First-principles data

1. A15 V3Sn in Pm-3n: PET-OMat-S (machine-learned potential) average volume per atom 15 Å3/atom [experiment: volume 14.99 Å³/atom (diffraction)]
2. KNbO3 in Amm2, at 10 GPa: PET-OMAD-S+D3(BJ) (machine-learned potential) average volume per atom 12 Å3/atom [experiment: KNbO3 (Amm2) at ambient pressure: volume 12.94 Å³/atom (diffraction)]
3. Si7C3 in Cm, No. 8: r2SCAN meta-GGA average volume per atom 14 Å3/atom
4. Ag4InSn2Sb in I4/mmm, No. 139: HSE06 hybrid DFT average volume per atom 24 Å3/atom
5. Sr4Mg4SnGe3 in Pm: r2SCAN meta-GGA average volume per atom 27 Å3/atom
6. C5H6O2 in P2_1/c, No. 14: HSE06+D3(BJ) (remark: doubtful: the cell isn't fully relaxed) average volume per atom 9 Å3/atom [experiment: volume 9.14 Å³/atom (163 K, diffraction)]
7. Hf5AgIn4 in P4/mmm: PET-OMat-S (machine-learned potential) average volume per atom 21 Å3/atom
8. Cu2CdTiSe4 in Fmm2: PET-MAD-S 1.6 (machine-learned potential) average volume per atom 23 Å3/atom
9. Co4In3Sn3 in P2/c: DFT (PBEsol) average volume per atom 17 Å3/atom
10. MgZn2S2Se in I4mm, No. 107: DFT (PBEsol) average volume per atom 18 Å3/atom
11. InGa2BP4 in P1, No. 1: DFT (PBEsol) average volume per atom 19 Å3/atom
12. CuSn2Sb3 in Cm, No. 8: DFT (PBEsol) average volume per atom 31 Å3/atom
13. Mn2Pb3Se3Te2 in R-3m, No. 166: DFT (PBEsol) average volume per atom 26 Å3/atom
14. ordered Hf0.5Ti0.5O2 in Pc, No. 7: DFT (PBEsol) average volume per atom 11 Å3/atom
15. ordered TaReS2.5Te1.5 in P3m1, No. 156: rev-vdW-DF2 average volume per atom 20 Å3/atom
16. Pb2CdS3 in I4/mmm: HSE06 hybrid DFT average volume per atom 25 Å3/atom
17. Sr3Ru2O7 in I4/mmm, -2.4% biaxial strain in the (001) plane: MACE-MPA-0 (machine-learned potential) average volume per atom 13 Å3/atom [experiment: unstrained Sr3Ru2O7 (I4/mmm): volume 12.96 Å³/atom (diffraction)]
18. Ta3NbW2C3 in P3m1, No. 156: DFT (PBEsol) average volume per atom 13 Å3/atom
19. RuPt4Zn in P4/mmm, No. 123: DFT (PBEsol) average volume per atom 14 Å3/atom
20. Co3Si in P6_3/mmc, No. 194: MACE-MPA-0 (machine-learned potential) average volume per atom 11 Å3/atom
21. LuCuCdAs2 in P3m1, No. 156: DFT (PBEsol) average volume per atom 21 Å3/atom
22. Pd6CoIn2 in C2/m, No. 12: PET-OMat-S (machine-learned potential) average volume per atom 16 Å3/atom
23. PdAu2Fe4 in Cmmm, No. 65: DFT (PBEsol) average volume per atom 14 Å3/atom
24. LaFe2Si2N in Cmmm: MACE-MPA-0 (machine-learned potential) (remark: not the ground state; doubtful) average volume per atom 14 Å3/atom
25. Pb3MgSe4 in R-3m, No. 166, [1-100] axis strained uniaxially by +1.5%: GFN1-xTB (tight binding) average volume per atom 25 Å3/atom
26. YCO in C2/m: DFT (PBEsol) average volume per atom 14 Å3/atom
27. orthorhombic Ti3Sn, -4.5% (001) biaxial strain: r2SCAN+D3(BJ) average volume per atom 16 Å3/atom
28. MoCu3RuNi3 in Pmm2, No. 25: DFT (PBEsol) average volume per atom 12 Å3/atom
29. Mo in P6/mmm, No. 191: DFT (PBEsol) average volume per atom 16 Å3/atom [experiment: Mo (Im-3m): volume 15.58 Å³/atom (diffraction)]
30. TaGeNi12Ga2 in I4/mmm, No. 139: DFT (PBEsol) average volume per atom 11 Å3/atom
31. PdAl2 in Fm-3m, No. 225: DFT-LDA average volume per atom 17 Å3/atom
32. Zn6Te5S in I222, No. 23: MACE-MPA-0 (machine-learned potential) average volume per atom 25 Å3/atom